Calculated properties

Formula  Symmetry  System  experiment  Method  Remark  Result
Ni7B3  P63mc  neutral Ni vacancy (site 3 of 3), 40-atom cell  -  HSEsol  -  DOS near EF (about ±0.4 eV) 0.328 states/eV per atom
silver zinc vanadium oxide AgZnVO₄  -  (100) slab, ≈8-Å-thick layer  -  HISS  -  theoretical lowest direct bandgap 4.387 eV
nickel indium phosphide Ni₅InP  P4/mmm  neutral Ni vacancy (12-fold site), supercell size: 28 atoms, reference: pure elements  -  HSE  doubtful: it includes the strain energy of another functional's geometry  defect formation energy 0.8 eV
calcium manganese iron germanide CaMnFeGe₂  I4̄m2  neutral H at an interstitial site, 25-site supercell  -  r²SCAN  -  DOS near EF (about ±0.4 eV) 0.555 states/eV per atom; spin polarization P close to the Fermi level -15.55 %; net spin magnetic moment per cell 29.46 μB; max. atomic spin moment ms 3.588 μB
Fe-Al compound FeAl₂  Fddd  substitutional Mn on the Fe site, site fraction 1/16  -  GGA-PBEsol  doubtful: the cell isn't fully relaxed  substitution energy E_sub 0.6 eV
epsilon-tungsten hemicarbide  -  substitutional Sc on the W site, site fraction 1/18  -  vdW-DF-C09  -  DOS near EF (about ±0.4 eV) 0.500 states/eV per atom
ZrTiC2  R-3m  -  -  r2SCAN+rVV10  -  theoretical energy band gap 0.0 eV
Fe-Co-Pt compound FeCoPt  I4mm  (1 1 0)-oriented surface, 3.8 Å slab  -  HSE  doubtful: the cells may be in different spin or electronic states, so their differences needn't come from the stated change  DOS near EF (about ±0.2 eV) 0.332 states/eV per atom; spin polarization P close to the Fermi level -11.47 %; max. atomic spin moment ms 3.603 μB
ordered Ge₀.₀₆₂₅Si₀.₉₃₇₅  Pmm2  neutral Si vacancy (site 10 of 11), 32-site supercell  -  HSE  -  theoretical HOMO-LUMO gap 0.000 eV
Ti-Sn compound Ti₃Sn  Pm3̄m  substitutional Mo on the Sn site, site fraction 1/8  -  HISS  -  DOS near EF (about ±0.4 eV) 0.756 states/eV per atom
Sc-Au-Cu-Ga compound Sc₄Au₂CuGa  R3̄m  -  -  HSE12s  -  theoretical energy band gap 0.0 eV
La₂GeI₂  P3̄m1  -  volume 37.29 Å³/atom (diffraction)  MACE-MPA-0+D3(BJ) (machine-learned potential)  -  V/N 36 Å³ per atom
strontium tin sulfide SrSnS₂  P2₁/m  (0 1 0)-oriented surface, 10.4 Å slab  -  r²SCAN  -  IP 3.8 eV
magnesium rhodium nickel boride Mg₂Rh₅NiB₂  P4/mbm  -  -  r²SCAN  -  cell parameter a 9.283 angstrom; unit cell dimension c 2.888 angstrom
titanium tin oxide Ti₂SnO₆  P3̄1m  (101̄1)-oriented surface, 12.4 Å slab  -  WC  doubtful: it includes the strain energy of another functional's geometry  surface formation energy 0.8 J m-2
InGaS2  P63mc  sheet, 1 layer  -  vdW-DF-cx  doubtful  electron affinity (EA) 4.3 eV
Y3AgGa12  P4/mmm  neutral Y vacancy (site 2 of 2), 32-atom cell, from the pure elements  -  PET-MAD-S 1.6 (machine-learned potential)  -  defect formation energy 2.6 eV
ordered Cs₀.₆₂₅Na₀.₃₇₅Te  Cm  -  -  SG4  doubtful: the cells may differ in a second way, such as a distortion that only some of them made, so their differences needn't come from the stated change  direction-averaged hole mass mh (harmonic mean) 0.570 m_e
MgSc3Zn  -  (010) film, about 10 Å thick ({001} on the underlying tetragonal axes), with Y for the outermost Sc  -  GGA-PBEsol  -  DOS near EF (about ±0.2 eV) 1.104 states/eV per atom
Fe3Pt2Ni  C2/m  (100) surface, 12.8 Å film  -  HSE12s  -  net magnetization 1.9 Bohr magnetons per atom
Hf4Cr2CN5  P-3m1  neutral N vacancy (next to 6 Cr), 48-atom cell, from the pure elements  -  r²SCAN  doubtful: it includes the strain energy of another functional's geometry  defect formation energy 2.2 eV
Ti2BiSb  P21  -  -  vdW-DF-C09  doubtful: it includes the strain energy of another functional's geometry  heat of formation -0.3 eV per atom
barium iridium oxide Ba₂IrO₄  P4/mmm  substitutional N on the O site, site fraction 1/16  -  HSE  not the ground state  cell parameter a 6.085 angstrom; unit cell dimension c 3.636 angstrom; avg. dopant–NN distance 1.685 angstrom; relative variation of the volume per atom 0.269 %
Zr₂TiCN₂  P3m1  substitutional Ta on the Zr site (next to 3 C and 3 N), site fraction 1/8  -  r²SCAN  -  cell parameter a 3.195 angstrom; unit cell dimension c 7.740 angstrom; ⟨dNN⟩ (dopant site, 6-fold coordination) 2.251 angstrom; relative variation of the volume per atom -1.267 %
Y-Au-Zn-Ga compound Y₂Au₄ZnGa₃  C222  substitutional Pd on the Au site (site 2 of 3), site fraction 1/12  -  optPBE-vdW  -  DOS near EF (about ±0.4 eV) 0.495 states/eV per atom
GeSi₈C  Cm  neutral C vacancy, supercell size: 60 atoms, reference: pure elements  -  HSE  doubtful: it includes the strain energy of another functional's geometry  defect formation energy 1.4 eV
scandium aluminum silicide ScAl₂Si₂  P3̄m1  substitutional Mn on the Sc site, doped with 16.7% manganese  -  PBEsol+DMFT  -  long-time d-shell moment in the paramagnet (maximum over sites) 3.680 μB; maximum equal-time d-shell moment 3.798 μB
cesium beryllium iodide CsBe₂I₅  C2  neutral Cs vacancy, supercell size: 32 atoms, reference: pure elements  -  r²SCAN  doubtful: it includes the strain energy of another functional's geometry  defect formation energy 4.8 eV
MgMnSn4  Fmmm  neutral Mn interstitial, 24-atom cell, from the pure elements  -  r²SCAN  -  defect formation energy 0.6 eV
titanium rhodium tin germanide Ti₃Rh₆SnGe₂  Immm  -  -  HSE12  -  V/N 14 Å³ per atom
tungsten titanium molybdenum sulfide WTiMo₂S₈  Pmm2  neutral Mo vacancy (site 1 of 2), 24-site supercell  -  rVV10  -  DOS near EF (about ±0.4 eV) 0.642 states/eV per atom
LaY3Hf3ZrO14  R-3m  -  -  r²SCAN  -  ΔE_mix vs. R3̄m LaY₃Hf₄O₁₄ and R3̄m LaY₃Zr₄O₁₄ 0.724 meV per atom